First-principles data

hexagonal silver oxide, +3% (0001) biaxial strain by DFT-r2SCAN -> mean atomic volume 14.5 Å³/atom [measured: unstrained Ag2O (Pn-3m): volume = 17.98 Å³/atom (diffraction)]
TaN in P-62m, +3% biaxial strain in the (0001) plane, other dimensions held by PET-OMAD-S (machine-learned potential) -> E(ε) − E(0) 42.30 meV atom⁻¹, mean biaxial stress (tension positive) 19.03 GPa
tetragonal PbTiO3 in P4mm, +3.6% uniaxial strain along [001], other dimensions held by DFT-PBEsol (remark: doubtful: it relaxed to a cell whose proportions differ from the given one's by over 8%) -> computed bandgap energy 1.70 eV
tetragonal HfV3O8 in #115 by DFT-PBE (remark: without LO-TO splitting) -> highest phonon wavenumber at q = 0 (without LO–TO splitting) 726 cm^-1
HfWO5 in Amm2 by DFT-PBE -> mean density of states in a window of roughly ±0.2 eV centred on EF 0.082 states/eV per atom
BaMn2As2 in I4/mmm by DFT-PBE (remark: not the ground state) -> mass per unit volume 6.434 g/cc, mean nearest-neighbour distance 2.608 angstrom, lattice constant a 3.897 angstrom, cell length c 13.49 angstrom, mean distance between the manganese site and the 8 closest atoms 2.586 angstrom [measured: a = 4.169, c = 13.473 Å (tetragonal ThCr2Si2-type, single crystal, 293 K, single-crystal x-ray diffraction)]
Sn2PbSi in P21/m by r2SCAN+rVV10 -> mean density of states in a window of roughly ±0.2 eV centred on EF 0.073 states/eV per atom
MoSSe in P-6m2, +1.2% biaxial strain in the (0001) plane by PBE+D3(BJ) -> computed min. direct gap 0.722 eV
WC-type NbN in P-6m2 by DFT-PBE -> mean atomic volume 11.0 Å³/atom [measured: volume = 10.44 Å³/atom (diffraction)]
cubic hafnium oxide in #225 by SCAN (remark: doubtful: it includes the strain energy of another functional's geometry) -> energy per atom referenced to the P21/c structure 89.43 meV atom⁻¹
trigonal Nb2W2S7Se in #156, uniaxial [1-100] strain of -3% by rev-vdW-DF2 -> mean density of states in a window of roughly ±0.4 eV centred on EF 0.370 states/eV per atom
Sr3GdRhO6 in R-3c by PBE+U -> maximum site-projected spin moment 6.840 Bohr magnetons
rhombohedral YSc2Al2N5 in #160 by MACE-MPA-0 (machine-learned potential) -> VRH shear modulus G 122.6 GPa, aggregate Young's modulus Y (VRH) 306.1 GPa, single-crystal elastic constant C11 383.2 GPa, single-crystal elastic constant C12 139.7 GPa, single-crystal elastic constant C13 85.44 GPa, single-crystal elastic constant C33 437.1 GPa
tetragonal KRbH2 in #123 by DFT-r2SCAN -> E_form -0.22 eV/atom
SrHfO3 in R3m by GW (G0W0@PBE) -> computed min. direct gap 5.846 eV [measured: SrHfO3 (Pnma): band gap = 6.1 eV (film, spectroscopic ellipsometry)]
tetragonal In4PAsSb2 in #82, +1.5% equibiaxial strain in (001), other strain components zero by DFT (LDA) -> mean nearest-neighbour distance 2.642 angstrom, minimum first-shell distance around As 2.648 angstrom, longest As–neighbour distance in the first coordination sphere 2.648 angstrom
tetragonal MgCdGe2P4 in #82, +1.2% (001) biaxial strain by revTPSS -> computed min. direct gap 1.383 eV
rhombohedral Na2NbSbO6 in #148, 0% unlike-species pairs, R-3 ordering by DFT-PBE -> total-energy difference E − E(ordered R3) -41.90 meV atom⁻¹
trigonal Hf2VN3 in #164 by MACE-MPA-0 (machine-learned potential) -> single-crystal elastic constant C44 135.3 GPa, polycrystalline Poisson's ratio ν (Hill average) 0.297, polycrystalline longitudinal sound velocity 6.082 km/s, polycrystalline transverse sound velocity 3.268 km/s, Debye temperature from elastic constants 492.7 K
HoGdPt2Ge4 in C2/m by PBE+U -> E_form -0.84 eV/atom
monoclinic Y4Sc2InGaN8 in #8, -1.2% (001) biaxial strain by DFT-r2SCAN -> electron band mass 0.33 m0
cuprite cuprous oxide, uniaxial [111] strain of +3% by DFT-PBE -> wavenumber of the lowest-lying optical phonon at the Brillouin zone centre (negative if imaginary) 61.45 cm^-1
cubic TaRuSb in #216 by PET-OMat-S+D3(BJ) (machine-learned potential) -> mean atomic volume 19.2 Å³/atom
GeSi7 in P-43m by DFT-PBE -> computed bandgap energy 0.42 eV
monoclinic BiSbTe3 in #12 by rVV10 -> mean atomic volume 35.1 Å³/atom
willemite-II silicon nitride, -3% (111) biaxial strain by DFT-PBE -> wavenumber of the lowest-lying optical phonon at the Brillouin zone centre (negative if imaginary) 267.5 cm^-1, one-third of the trace of the high-frequency dielectric tensor 4.652 [measured: unstrained Si3N4 (P63/m): electronic permittivity = 4]
hexagonal CuMg4As3 in #187, under 2 GPa by PBE+D3(BJ) -> computed bandgap energy 0.00 eV
monoclinic ZnC2Se2 in #7 by PET-OMAD-S (machine-learned potential) -> wavenumber of the lowest-lying optical phonon at the Brillouin zone centre (negative if imaginary) 95.32 cm^-1
SiGe5N8 in Pm, +1.6% biaxial strain in the (001) plane by DFT-r2SCAN -> longest Si–neighbour distance in the first coordination sphere 1.800 angstrom, out-of-plane strain ε⊥ for the (001) orientation -1.300 %
Mg2TiSiO6 in R3 by rigid-ion Morse (force field) -> mean atomic volume 9.6 Å³/atom
K3TaNb2O9 in Amm2, +3% biaxial strain in the (100) plane by MACE-MPA-0 (machine-learned potential) -> E(ε) − E(0) 9.682 meV atom⁻¹, mean biaxial stress (tension positive) 3.269 GPa
orthorhombic Zn3HgS2Se2 in #25, lattice parameters set to Cd3HgS2Se2 values by HSE06@PBE -> computed bandgap energy 0.96 eV